Computed values

PBEsol predicts that m-hafnium(IV) oxide (at 2 gigapascals) (remark: without LO-TO splitting) has a highest optical phonon frequency at Γ of 773 cm^-1. In the lab, HfO2 (P21/c) at ambient pressure shows a highest zone-centre phonon of 773 cm⁻¹ (Raman scattering).

PBEsol gives YPd [Cmcm] (remark: without LO-TO splitting) a highest optical phonon frequency at Γ of 172 cm^-1.

r2SCAN gives Na<sub>2</sub>LiInBr<sub>2</sub>Cl<sub>4</sub> [P1] (remark: without LO-TO splitting) a highest optical phonon frequency at Γ of 270 cm^-1.

r2SCAN predicts that ordered ZnS<sub>0.8</sub>Te<sub>0.2</sub> [I-4m2] (remark: without LO-TO splitting) has a highest optical phonon frequency at Γ of 321 cm^-1.

LDA gives 3R-copper(I) gallium oxide (remark: without LO-TO splitting) a highest optical phonon frequency at Γ of 733 cm^-1. As measured, it has a highest zone-centre phonon of 729 cm⁻¹ (rhombohedral delafossite, Raman spectroscopy).

LDA predicts that TiSiO4 [Cmmm] (remark: without LO-TO splitting) has a highest optical phonon frequency at Γ of 874 cm^-1.

PBEsol predicts that Hf2Si [I4/mcm] (+2.4% biaxial strain in the (001) plane, other dimensions held) (remark: without LO-TO splitting) has a highest optical phonon frequency at Γ of 339 cm^-1.

PBEsol gives NbVW [P-3m1] (under +1.8% shear between [0001] and [1-100]) (remark: without LO-TO splitting) a highest optical phonon frequency at Γ of 274 cm^-1.